DFT results

ordered AlP0.25As0.25Sb0.5 [P-4m2] was studied in DFT-LDA, where its calculated direct band gap equals 0.569 eV.
Within HSE06 hybrid DFT, ordered W0.375Mo0.625 [Fmmm] is found to have an enthalpy of formation of 0.0 eV atom⁻¹.
Ba5In [P4/mmm] (+1.2% biaxial strain in the (100) plane) was studied in DFT (PBEsol), where its lowest optical-branch frequency at the BZ center (negative for an imaginary mode) equals 23.33 1/cm.
ZrTiPd [Cmcm] was studied in HSE06 hybrid DFT, where its aggregate compressional wave velocity VP equals 5.208 km s⁻¹, its polycrystalline transverse sound velocity equals 2.579 km s⁻¹ and its θD from elastic constants equals 328.8 K.
Within DFT (PBEsol), CsNaMg2Bi2 [P4mm] is found to have a Voigt–Reuss–Hill shear modulus of 7.51 GPa, a Young's modulus (Voigt–Reuss–Hill average) of 19.65 GPa, a C11 of 46.92 GPa, a C12 of 3.98 GPa and a C13 of 10.01 GPa.
Within DFT (PBEsol), LuScGe2O7 [C2] (remark: without LO-TO splitting) is found to have a top zone-centre optical mode of 910 1/cm.
Within WC, AuGeAs [P3m1] is found to have a near-Fermi-level density of states (DOS, window half-width ≈ 0.2 eV) of 0.420 states/eV per atom and a mean carrier speed at the Fermi energy of 10.08 10⁵ m/s.
SrIn2O4 (strontium indate) [Pnma] ([001] axis strained uniaxially by +1.2%) was studied in DFT (PBEsol), where its lowest optical-branch frequency at the BZ center (negative for an imaginary mode) equals 68.28 1/cm, its average electronic part of the relative permittivity equals 4.692 and its polarization-averaged long-wavelength refractive index equals 2.166.
Cs2SrMgBi2 [P-4m2] was studied in r2SCAN meta-GGA (remark: without LO-TO splitting), where its top zone-centre optical mode equals 177 1/cm.
BaAl2AgSi [I4mm] was studied in WC, where its average volume per atom equals 22 Å3/atom.
ordered Zn0.5Cd0.25Hg0.25S0.75Se0.25 [Pm] (+1.2% (001) biaxial strain) was studied in HSE06 hybrid DFT, where its longest Cd bond length in the first coordination shell equals 2.574 angstrom and its strain along the (001) plane normal equals -1.114 %.
SrRhO3 [Imma] was studied in DFT (PBEsol), where its lowest optical-branch frequency at the BZ center (negative for an imaginary mode) equals 105.3 1/cm.
Within DFT (PBEsol), K3In2Br5 [I4/mmm] (+2.25% shear deformation between [110] and [001]) is found to have an E_strained − E_unstrained of 0.200 meV per atom and a shearing stress of 0.083 GPa.
Within PBEsol+DMFT, Ti4N [Pm-3m] is found to have a calculated energy gap of 0.0 eV.
SrLaAuSTe2 [Cmcm] was studied in HISS, where its calculated direct band gap equals 1.716 eV.
ordered Cd0.75Hg0.25S0.75Te0.25 [Pmm2] was studied in evGW0@r2SCAN, where its calculated energy gap equals 0.9 eV.
Within rev-vdW-DF2, rhombohedral boron nitride (+2% [11-20] uniaxial strain, lateral dimensions fixed) is found to have a calculated direct band gap of 4.596 eV. Experimentally, BN (hexagonal (h-BN), P63/mmc) has a smallest direct gap of 6.4 eV (film, 300 K, photocurrent spectroscopy).
Within PET-OMat-S (machine-learned potential), SnGeSi4 [Imm2] (at 1 GPa) is found to have a directionally averaged lattice thermal conductivity κL at 300 K of 42.77 W m⁻¹ K⁻¹ and a κl,avg (300 K, no isotope scattering) of 47.84 W m⁻¹ K⁻¹.
Within optB88-vdW, Ti3Mo3SnGe [R3] is found to have a calculated energy gap of 0.0 eV.
InGa3P3As [R3m] was studied in HSE06 hybrid DFT (remark: without LO-TO splitting), where its top zone-centre optical mode equals 374 1/cm.
Within SCAN, L12 CrNi3 [Pm-3m] is found to have a net magnetic moment μ of 0.6 μB per atom.
Within DFT-LDA, ZnSnPAs [R3m] is found to have an average volume per atom of 23 Å3/atom.
Within r2SCAN meta-GGA, TaNi6In [P4/mmm] is found to have a cell length a of 3.662 angstrom, a c-axis lattice parameter of 7.314 angstrom, a ρ of 10.97 g/cm³ and an average nearest-neighbor distance of 2.551 angstrom.
MgBeZn2O4 [P3m1] was studied in HSE06 hybrid DFT, where its calculated energy gap equals 3.6 eV.